1. ordered CdS0.75Se0.125Te0.125 (No. 160): Stillinger-Weber (force field) shear modulus (Hill average) 35.73 GPa, Young's modulus (Hill average) 89.04 GPa, elastic constant C11 109.2 GPa, elastic constant C12 35.03 GPa, elastic constant C13 31.31 GPa, elastic constant C33 112.0 GPa
2. ScSi2 (No. 191): MACE-MPA-0 (machine-learned potential) (remark: without LO-TO splitting) highest zone-center phonon 443 cm⁻¹
3. IrCu2 (No. 12): MS1 density of states within about 0.2 eV of the Fermi level 1.123 states/eV per atom
4. Ba2WO5 (No. 62), +2.4% [100] uniaxial strain: RS-DDH calculated band gap 4.99 eV; vs experimental value: unstrained Ba2WO5 (Pnma): band gap 3.9 eV (powder, UV-vis diffuse reflectance)